Simulation summary

compound & symmetry & case & method & result & experimental value \\
\hline
LiPtIn$_2$ intermetallic & Fm$\bar{3}$m, No. 225 & - & LDA+SOC & density of states within about 0.2 eV of the Fermi level 0.247 states/eV per atom; mean Fermi velocity 10.15 10⁵ m/s & - \\
Re$_2$YSiC & Cmcm, No. 63 & +1.5% [001] uniaxial strain, lateral dimensions fixed & DFT-PBEsol & density of states within about 0.2 eV of the Fermi level 0.467 states/eV per atom; energy relative to the unstrained cell 3.263 meV/atom; uniaxial stress, positive in tension 5.056 GPa & - \\
CeIr5 & P6/mmm & - & WC & density of states within about 0.2 eV of the Fermi level 1.240 states/eV per atom & - \\
CsScCl4 & P42/nmc & +2% biaxial strain in the (001) plane & DFT-PBEsol & lattice constant a 7.282 Å; lattice constant c 8.738 Å; density 2.291 g/cm³; mean distance to the nearest neighbour 2.524 Å; shortest distance from Cl to its first shell of neighbours 2.324 Å; longest distance from Cl to its first shell of neighbours 2.324 Å & - \\
ZrTaCN & Pmm2, No. 25 & P = 4 GPa & DFT-r2SCAN & density of states within about 0.2 eV of the Fermi level 0.723 states/eV per atom; mean Fermi velocity 3.156 10⁵ m/s & - \\
WTiCN & P3, No. 143 & - & DFT-PBE & energy of formation -0.55 eV/atom & - \\
GeBi3SbTe7 & P3m1 & +3% biaxial strain in the (0001) plane, other dimensions held & rev-vdW-DF2 & energy relative to the unstrained cell 14.80 meV/atom; mean in-plane stress, positive in tension 2.401 GPa & - \\
SnGe2SiO8 & C2/m & +1% biaxial strain in the (001) plane, other dimensions held & DFT-r2SCAN & mean electron mass 0.27 m_e & - \\
SbTaS$_4$ & P$\bar{6}$m2, No. 187 & - & DFT (LDA) & energy of formation -0.71 eV/atom & - \\
Fe$_2$RuPt intermetallic & P4/mmm, No. 123 & P = 2 GPa & DFT-PBEsol & lattice constant a 3.063 Å; lattice constant c 5.451 Å; density 13.24 g/cm³; mean distance to the nearest neighbour 2.544 Å; mean distance from the Fe site to its 14 nearest neighbours 2.727 Å & - \\
Ta$_2$NbCo$_9$ intermetallic & P$\bar{3}$m1, No. 164 & - & RPBE & density of states within about 0.4 eV of the Fermi level 1.047 states/eV per atom & - \\
strontium aluminum zirconium oxide SrAl$_2$ZrO$_6$ & P4/mmm, No. 123 & - & GW (G0W0@PBE) & theoretical smallest direct gap 3.847 eV & - \\
GaAlP2 & P3m1 & P3m1 order with 50% unlike pairs & RPBE & energy relative to the P3m1 order with 38% unlike pairs 0.370 meV/atom & - \\
tungsten(VI) oxide & Im$\bar{3}$, No. 204 & - & PET-OMat-S (machine-learned potential) & volume 14.3 Å³/atom & WO3 (P21/c): volume = 13.22 Å³/atom (diffraction) \\
Al$_8$As$_7$Sb & Pm, No. 6 & -1.2% uniaxial strain parallel to [010] & DFT-r2SCAN & theoretical smallest direct gap 1.626 eV & - \\
cubic zirconium dioxide & - & P = 6 GPa & DFT-PBE & hole mass (harmonic mean over directions) 0.707 m_e & - \\